Computed values

Experimentally, PtGe (Pnma) has a formation enthalpy of -90.79 kJ/mol (direct synthesis calorimetry). We ran revPBE+D3 on orthorhombic PtGe and found that its E_form is -0.5 eV atom⁻¹.

As measured, Cl3 V1 (R-3) has a formation enthalpy of -137 kcal/mol (BiI3 type). We ran BEEF-vdW, with its ensemble's spread on Cl3 V1 (R-3, no. 148) and found that its E_form is -1.4 eV atom⁻¹.

When chalcopyrite LiInTe2 (I-42d, no. 122) is calculated with revPBE, the E_form is -0.7 eV atom⁻¹.

When ScAl3 (Pm-3m) is measured, the formation enthalpy is -174 kJ/mol, or -0.451 eV/atom (L12 ordered cubic, 300 K). We ran BEEF-vdW on L12 ScAl3 (Pm-3m) and found that its E_form is -0.5 eV atom⁻¹.

Measurements on Ni2TiSn (Fm-3m) find a formation enthalpy of -0.485 eV/atom (298 K, direct reaction calorimetry). We ran r2SCAN+rVV10 on full-Heusler Ni2TiSn and found that its E_form is -0.5 eV atom⁻¹.

We ran optB88-vdW on Zn2MoO4(SeO3) (P21) and found that its E_form is -1.6 eV atom⁻¹.

We ran revPBE on LiV3O8 (P21/m) and found that its E_form is -2.2 eV atom⁻¹.

When cubic double perovskite Ba2MgWO6 is calculated with DFT-LDA, the E_form is -3.1 eV atom⁻¹.

When V2C (β, hexagonal, P63/mmc) is measured, the formation enthalpy is -147.4 kJ/mol (298 K). When α-V2C is calculated with DFT (PBE), the E_form is -0.5 eV atom⁻¹.

We ran PBE+D3 on Tl2CeP2S7 (P21/c) (remark: D3 may have made this false) and found that its E_form is -0.8 eV atom⁻¹.

When Ag5 S4 Sb1 (Cmc21, no. 36) is calculated with r2SCAN+D4, the E_form is -0.2 eV atom⁻¹.

We ran vdW-DF2 on Fe2P-type Pd2Ge and found that its E_form is -0.3 eV atom⁻¹.

When Sr4V2O4(Se2O5)(SeO3)4 (Fdd2) is calculated with SCAN, the E_form is -2.0 eV atom⁻¹.

When sursassite Mn2Al3Si3O11(OH)3 is calculated with DFT-LDA, the E_form is -2.6 eV atom⁻¹.

When Cu1 La1 O1 Se1 (P4/nmm, no. 129) is calculated with vdW-DF3-opt2, the E_form is -2.1 eV atom⁻¹.

When Ba3 Er2 P4 S16 (Pbcn, no. 60) is calculated with vdW-DF3-opt2, the E_form is -1.2 eV atom⁻¹.

We ran HSEsol on Zr2SnC MAX phase (P63/mmc) and found that its E_form is -1.0 eV atom⁻¹.

We ran AM05 on Rh2VSn (I4/mmm) and found that its E_form is -0.4 eV atom⁻¹.

Experiment gives Ca3WO6 (P21/c) a formation enthalpy of -2933 kJ/mol (298 K). We ran BLYP on double perovskite Ca3WO6 and found that its E_form is -3.0 eV atom⁻¹.

We ran r2SCAN0 on B3 Cs1 Ge1 O7 (Pna21, no. 33) and found that its E_form is -2.4 eV atom⁻¹.

Experimentally, IrSb3 (Im-3) has a formation enthalpy of -182 kJ/mol (powder, high-temperature direct synthesis calorimetry). When skutterudite IrSb3 is calculated with BLYP, the E_form is -0.3 eV atom⁻¹.

In the lab, HfC (Fm-3m) shows a formation enthalpy of -208 kJ/mol (298 K). We ran r2SCAN, corrected for spin-orbit coupling on rock-salt HfC and found that its E_form is -1.1 eV atom⁻¹.

As measured, Al1 F6 Na3 (P21/c) has a formation enthalpy of -3318 kJ/mol (cryolite, 298 K). We ran optB86b-vdW on Al1 F6 Na3 (P21/c, no. 14) and found that its E_form is -3.3 eV atom⁻¹.

In experiments on HfN (Fm-3m), the formation enthalpy is -373.6 kJ/mol (298 K, Kubaschewski thermochemical tables). We ran r2SCAN-L on delta-HfN and found that its E_form is -1.8 eV atom⁻¹.

When topaz-OH (Al2SiO4(OH)2) (Pnma, no. 62) is calculated with HSEsol, the E_form is -2.6 eV atom⁻¹.

When SmScO3 (Pnma) is calculated with vdW-DF-cx, the E_form is -3.7 eV atom⁻¹.

In experiments on PtSn (P63/mmc), the formation enthalpy is -117 kJ/mol (give or take 0.022, at 298 K, by direct calorimetry). We ran DFT (PBE) on NiAs-type PtSn and found that its E_form is -0.6 eV atom⁻¹.

Experiment gives TaPd3 (I4/mmm) a formation enthalpy of -144.4 kJ/mol (direct synthesis calorimetry at 1473 K). When D022 TaPd3 (I4/mmm, no. 139) is calculated with B3LYP, the E_form is -0.5 eV atom⁻¹.

Measurements on TlSe (I4/mcm) find a formation enthalpy of -61.3 kJ/mol (298 K). We ran RPBE on tetragonal TlSe and found that its E_form is -0.3 eV atom⁻¹.

When B1 Co1 (Pnma, no. 62) is calculated with r2SCAN meta-GGA, the E_form is -0.3 eV atom⁻¹.

When As2Te3 (C2/m) is measured, the formation enthalpy is -38 kJ/mol, or -0.0788 eV/atom. We ran BLYP on monoclinic As2Te3 (remark: it relaxed far from the starting structure) and found that its E_form is 0.0 eV atom⁻¹.

When Gd1 Rh2 Si2 (I4/mmm, no. 139) is calculated with r2SCAN meta-GGA, the E_form is -1.2 eV atom⁻¹.